Within HSE06, Si7AsH7 (space group P1) is found to have a theoretical VBM–CBM gap of 2.6 eV.

Within HSE06+D3, Lu2O2S (space group P-3m1) is found to have a theoretical VBM–CBM gap of 4.2 eV. Measurements on it find a band gap of 4.48 eV (powder, diffuse reflectance).

Within r²SCAN, Ce3B2N4 (space group Immm) is found to have a theoretical VBM–CBM gap of 0.0 eV.

Within DD-r2SCANH with spin-orbit coupling, CsICl2 (space group R-3m) is found to have a theoretical VBM–CBM gap of 4.4 eV.

Within GW (G0W0 from r2SCAN), Sr2HfZrO6 (space group P21/c) is found to have a theoretical VBM–CBM gap of 6.1 eV.

Na2Ca3Al2F14 (space group I213) was studied in HSE06, where its theoretical VBM–CBM gap equals 9.6 eV.

BaNH (space group I4mm) was studied in HSE06, where its theoretical VBM–CBM gap equals 2.7 eV.

Within HSE06, Ge(NH2)2 (space group C2/c) is found to have a theoretical VBM–CBM gap of 1.7 eV.

CsLiTe (space group P4/nmm) was studied in HSE06, where its theoretical VBM–CBM gap equals 3.1 eV.

YHO (space group Pnma) was studied in HSE06, where its theoretical VBM–CBM gap equals 4.0 eV. Experiment gives YHO (fcc) an optical gap of 3.6 eV (film, direct allowed transitions, approximate value).

Within HSE06, Li2CdZnP2 (space group P-4m2) is found to have a theoretical VBM–CBM gap of 1.9 eV.

Within optB86b-vdW, RbNa2Ag3P2 (space group R-3m) is found to have a theoretical VBM–CBM gap of 0.6 eV.

Within DD-r2SCANH with spin-orbit coupling, CaBiS2I (space group C2/m) is found to have a theoretical VBM–CBM gap of 2.1 eV.

AuSc2GeTe5 (space group P2/m) was studied in HSE06, where its theoretical VBM–CBM gap equals 0.7 eV.

Within HSE06, Ruddlesden–Popper Sr3Ti2O7 (space group I4/mmm) is found to have a theoretical VBM–CBM gap of 3.5 eV. When it is measured, the band gap is 3.2 eV (layered perovskite).

Zr5RuSb3 (space group P6_3/mcm) was studied in r²SCAN, where its theoretical VBM–CBM gap equals 0.0 eV.